In the lab, unstrained BaCu2GeS4 (P3121) shows a = 6.209 Å (single crystal, 296 K, single-crystal X-ray diffraction). In the lab, unstrained BaCu2GeS4 (trigonal) shows a density of 4.473 g/cm³ (calculated from X-ray cell). BaCu2GeS4 (space group P3121) (+0.8% biaxial strain in the (0001) plane) was studied in r2SCAN, where its a equals 6.276 angstrom, its c lattice constant equals 15.37 angstrom, its crystal density equals 4.421 g/cm^3, its mean nearest-neighbour (NN) spacing equals 2.384 angstrom, its minimum distance from Ba to its nearest neighbors equals 3.160 angstrom and its longest Ba bond length in the first coordination shell equals 4.017 angstrom. Within PBEsol, monoclinic Ga4In2AuAgLa2 (space group C2, monoclinic) ((001) plane strained biaxially by +1.6%, remaining dimensions unchanged) is found to have a minimum optical phonon frequency ω_min at the Γ point (imaginary modes negative) of 42.72 1/cm. trigonal AlGaBAs3 (space group P3m1, trigonal) (under an applied pressure of 5 GPa) was studied in r²SCAN0, where its calculated energy gap equals 2.1 eV. Within HISS, Hf2GaSb3 (space group P-4m2) is found to have a calculated energy gap of 0.0 eV. monoclinic Sn3Se4TeS (space group Cm, monoclinic) (in the Pt3Se4TeS lattice) was studied in r²SCAN+rVV10, where its mean nearest-neighbour (NN) spacing equals 2.610 angstrom and its ⟨d_NN⟩ (Sn site, 6-fold coordination) equals 2.664 angstrom. tetragonal PbTi2Zr2As (space group I4mm, tetragonal) was studied in MACE-MPA-0 (machine-learned potential), where its formation enthalpy equals -0.5 eV/atom. SrCaSn3O8 (space group Cm) was studied in LDA, where its formation enthalpy equals -2.5 eV/atom. rhombohedral ZrCu2Cl6 (space group R-3, rhombohedral) was studied in HSE06+D3, where its calculated direct band gap equals 3.180 eV. Within PBEsol, hexagonal PtInHf4N2 (space group P-6m2, hexagonal) is found to have an elastic stiffness constant C33 of 309.7 GPa, an elastic stiffness constant C44 of 98.67 GPa, a Poisson's ratio from the Hill-averaged bulk and shear moduli of 0.288, a longitudinal acoustic velocity (polycrystalline average) of 4.621 km s⁻¹, a polycrystalline transverse sound velocity of 2.521 km s⁻¹ and a Debye temperature derived from elastic moduli of 334.4 K. Within r2SCAN, Rb6Au2IBr3 (space group C2) (remark: without LO-TO splitting) is found to have a highest optical phonon frequency at Γ of 98 1/cm. trigonal AuLaSb (space group P3m1, trigonal) was studied in HSE06, where its calculated energy gap equals 0.0 eV. cubic Al3Ti (shear strain of +3% between the [110] and [001] directions) was studied in EAM (force field), where its minimum optical phonon frequency ω_min at the Γ point (imaginary modes negative) equals 226.4 1/cm.